Compound  Symmetry  System  Method  Remark  Result  experiment
Nb₂PtGa₃  P6₃/mmc, hexagonal  -  PET-MAD-S 1.6 (machine-learned potential)  -  elastic constant C44 65.27 GPa; Hill-averaged Poisson ratio 0.293; isotropic aggregate VP 5.086 km s⁻¹; aggregate shear-wave velocity VS 2.752 km s⁻¹; Debye temperature from elastic wave velocities 366.0 K  -
NdIr₂Ge₂  P4/nmm, tetragonal  -  hybrid DFT (HSE06)  -  calculated electronic band gap 0.00 eV  -
KTaO3  Pm-3m  -  DFT (LDA)  -  cell volume per atom 12.3 Å³/atom  volume = 12.69 Å³/atom (298 K, diffraction)
Cu₇GaSi₂(1 0 0) surface  I4/mmm, tetragonal  slab thickness = 5.9 Å  hybrid DFT (HSE06)  -  density of states N(E) averaged over approximately EF ± 0.2 eV 0.219 states/eV per atom  -
1T-VBr₂  -  sheet, layer count 4  HSE06+D3  not the ground state  VBM depth below vacuum 6.32 eV  -
V6Au  R-3  (10-10) surface, 12.9 Å film  DFT (PBEsol)  -  calculated electronic band gap 0.00 eV  -
Rh₂CoAl₄  P4/mmm, tetragonal  neutral Al antisite on the Co site, 28 atoms per supercell  DFT (PBEsol)  -  density of states N(E) averaged over approximately EF ± 0.4 eV 0.405 states/eV per atom; electron spin polarization in an energy window around EF 5.34 %; net spin magnetic moment per cell 0.947 μ_B; max. atomic spin moment ms 0.452 μ_B  -
WPt₄  C2/m, monoclinic  -  DFT (r2SCAN)  -  unit-cell edge length a 8.832 angstrom; lattice parameter b 3.900 angstrom; cell length c 6.245 angstrom  -
Fe2CoPt2Ni3  P4mm  neutral Ni-on-Pt antisite, 32-atom cell, from the pure elements  r²SCAN+rVV10  doubtful: it includes the strain energy of another functional's geometry  E_f 0.23 eV  -
InGa₂AlSb₄  I4̄2m, tetragonal  Si incorporated on the Al sublattice, 1 of 5 replaced  DFT (PBEsol)  doubtful  ΔE_sub 0.86 eV  -
UBi2  P4/nmm  (100) surface, 8.8 Å film  PBEsol+SOC  not the ground state; doubtful: the cells may differ in a second way, such as a distortion that only some of them made, so their differences needn't come from the stated change  surface formation energy 0.90 J/m²  -
Ag₂Te₃(0 0 1) surface  Immm, orthorhombic  slab thickness = 9.9 Å  DFT (r2SCAN)  doubtful  density of states N(E) averaged over approximately EF ± 0.2 eV 0.213 states/eV per atom  -